First-principles data

Crystal; Space group; Case; observed; Functional; Calculated smallest valence-to-conduction band gap at the same k-point [eV]
monoclinic AlBN2; Pm; +3.6% shear strain between [010] and [100]; -; GW (G0W0 from PBE); 4.574
tetragonal barium triselenide; P-42_1m; -; smallest direct gap 1.7 eV (powder, optical absorption edge); HSE06; 1.866